In2Al5As4Bi3 in No. 160 was studied in r2SCAN+SOC (remark: doubtful: it includes the strain energy of another functional's geometry), where its formation energy from the elements equals -0.25 eV/atom.
Experiment gives Ga2S3 (γ, F-43m) at ambient pressure an electronic permittivity of 5.8 (298 K, infrared reflectivity). monoclinic Ga2S3 in Cc (at 8 GPa) was studied in r²SCAN, where its frequency of the lowest Γ-point optical mode (negative values denote imaginary frequencies) equals 70.86 cm⁻¹, its mean high-frequency relative permittivity equals 6.102 and its direction-averaged n(0) equals 2.470.
In3Sn in I4/mmm was studied in PET-OMat-S (machine-learned potential), where its frequency of the lowest Γ-point optical mode (negative values denote imaginary frequencies) equals 54.85 cm⁻¹.
NbAgCo3Ni in No. 160 (-0.75% biaxial strain in the (0001) plane) was studied in CHGNet 0.3.0 (machine-learned potential), where its strain energy equals 1.186 meV/atom and its average of the two in-plane principal stresses (tension taken as positive) equals -2.069 GPa.
When unstrained SiO2 (amorphous) is measured, the band gap is 8.9 eV (approximate). Within DFT-LDA, silica in No. 9 (-0.8% biaxial strain in the (010) plane) is found to have a computed band-gap energy of 6.35 eV.
Ge2BiSbTe5 in No. 8 was studied in PET-OMat-S (machine-learned potential) (remark: without LO-TO splitting), where its highest optical phonon frequency at Γ equals 166 cm⁻¹.
Sc2AsPO6 in No. 160 was studied in r²SCAN, where its cell parameter a equals 5.704 Å, its cell length c equals 15.30 Å, its crystal density equals 3.371 g/cc and its avg. NN distance r_NN equals 1.785 Å.
Within GGA-PBEsol, SnPb2CGe2 in No. 119 is found to have a single-crystal elastic constant C33 of 74.14 GPa, a single-crystal elastic constant C44 of 30.22 GPa, a Poisson's ratio from the Hill-averaged bulk and shear moduli of 0.334, a polycrystalline longitudinal sound velocity of 3.364 km/s, a polycrystalline shear wave velocity of 1.681 km/s and an elastic-constant Debye temperature T_D of 189.6 K.
Within SevenNet-0 (machine-learned potential), BaPtNiAs2 in No. 119 is found to have a formation energy from the elements of -0.74 eV/atom.
TiCuSiP in P4/nmm (on the lattice of ZrCuSiP) was studied in HSE, where its computed band-gap energy equals 0.00 eV.
ordered Mg0.75Hg0.25O in No. 12 was studied in MACE-MPA-0 (machine-learned potential), where its VRH shear modulus G equals 51.36 GPa, its polycrystalline Young's modulus (Hill) equals 135.8 GPa, its Poisson's ratio from the Hill-averaged bulk and shear moduli equals 0.323, its polycrystalline longitudinal sound velocity equals 5.537 km/s, its polycrystalline shear wave velocity equals 2.834 km/s and its elastic-constant Debye temperature T_D equals 425.6 K.
Within GGA-PBEsol, NiPd3Si8 in No. 221 is found to have a formation energy from the elements of -0.32 eV/atom.
Within HSE, ordered Sn0.125Si0.875C in No. 160 is found to have a computed band-gap energy of 1.40 eV.
Experiment gives WS2 (P63/mmc) a highest zone-centre phonon of 438 cm⁻¹ (at 300 K, by infrared reflectance, on a pressed pellet). Within optB88-vdW, 3R-WS2 in R3m (-0.8% uniaxial strain along [1-100]) (remark: without LO-TO splitting) is found to have a highest optical phonon frequency at Γ of 426 cm⁻¹.
Within HISS, Ga4CO4 in No. 82 is found to have a K_0 of 127 GPa.
Rb2AuF in No. 166 was studied in SevenNet-l3i5 (machine-learned potential), where its frequency of the lowest Γ-point optical mode (negative values denote imaginary frequencies) equals 45.97 cm⁻¹.
Within MACE-MPA-0 (machine-learned potential), LaAlTa2O8 in P2/m is found to have a K_0 of 170 GPa.
Ti4RuPd in No. 123 (-2% biaxial strain in the (001) plane) was studied in PET-MAD-S 1.6 (machine-learned potential), where its strain energy equals 5.396 meV/atom and its average of the two in-plane principal stresses (tension taken as positive) equals -2.534 GPa.
Within PET-OMAD-S (machine-learned potential), ordered Sb0.5As0.5Bi3 in No. 160 is found to have a VRH shear modulus G of 15.73 GPa, a polycrystalline Young's modulus (Hill) of 41.12 GPa, a Poisson's ratio from the Hill-averaged bulk and shear moduli of 0.307, a polycrystalline longitudinal sound velocity of 2.470 km/s, a polycrystalline shear wave velocity of 1.304 km/s and an elastic-constant Debye temperature T_D of 135.9 K.
Within HSE, Ca3Nb2O8 in No. 12 is found to have a computed minimum direct energy gap of 5.954 eV.
CaLaRu2Sn2 in P4mm (+3% biaxial strain in the (001) plane) was studied in r2SCAN+SOC, where its mean atomic volume equals 25.5 Å^3/atom.
Within PET-OMat-S (machine-learned potential), TaRhNi in No. 194 is found to have a K_0 of 241 GPa.
Within r²SCAN, MgTi2O4 in No. 227 (+2% uniaxial strain along [001]) is found to have a computed band-gap energy of 0.00 eV.
Within Stillinger-Weber (force field), Hg7S3SeTe3 in No. 160 is found to have a frequency of the lowest Γ-point optical mode (negative values denote imaginary frequencies) of 18.01 cm⁻¹.